Simulation summary

## MnRh2TeO8 (space group P2/m)
r²SCAN results
density of states within about 0.4 eV of the Fermi level: 0.306 states/eV per atom
spin polarisation near the Fermi level: 29.94 %
largest spin moment on one atom: 2.845 μB

## In₂Zr₈C₃N₃ (space group P3̄m1), V_Zr (q = 0) (next to 6 N), vs. pure elements, 48 atoms/cell
MS-PBEl results
remark: doubtful: it includes the strain energy of another functional's geometry
formation energy: 3.62 eV

## NbLiF₆ (space group R3̄), O_F, 16.7% O substitution
PBE0@PBE results
computed gap between filled and empty levels: 3.666 eV
net spin moment of the cell: 1 μB
largest spin moment on one atom: 0.515 μB

## YSeF (space group P4/nmm)
GGA-PBEsol results
volume: 17.2 Å³ per atom
experimental value: YSeF (Pnma): volume 21.28 Å³/atom (diffraction)